2H-AlP, +1% strain applied along the [112̄0] axis by HSE06 => theoretical E_g^dir 3.137 eV [measured: unstrained AlP (F-43m): smallest direct gap = 3.6 eV (298 K)]
Ti₂HfPb₃O₉ (#65) by PBEsol => theoretical E_g^dir 2.111 eV
zinc-blende BP (#216), +0.75% isotropic strain within the (001) plane by HSE06 => theoretical E_g^dir 4.199 eV [measured: BP (F-43m): smallest direct gap = 4.25 eV (film, photo- and electroreflectance)]
ScYB₂O₆ (#148), +1% isotropic strain within the (0001) plane by HSE03 => theoretical E_g^dir 6.218 eV
antifluorite Rb₂Te by rev-vdW-DF2 => theoretical E_g^dir 1.922 eV
NaNbO3 (Pm-3m) by vdW-DF-C09 => theoretical E_g^dir 2.311 eV [measured: NaNbO3 (Pbcm): smallest direct gap = 4.45 eV (295 K, spectroscopic ellipsometry)]
ordered K₀.₅Na₀.₅I (#166), -1.5% isotropic strain within the (0001) plane by RPBE => theoretical E_g^dir 3.766 eV
AgBr (#216), +1.5% isotropic strain within the (001) plane by GW (G₀W₀@PBE) => theoretical E_g^dir 2.381 eV [measured: unstrained AgBr (phase not stated): smallest direct gap = 4.44 eV (4.2 K, exciton peak plus binding energy, optical absorption)]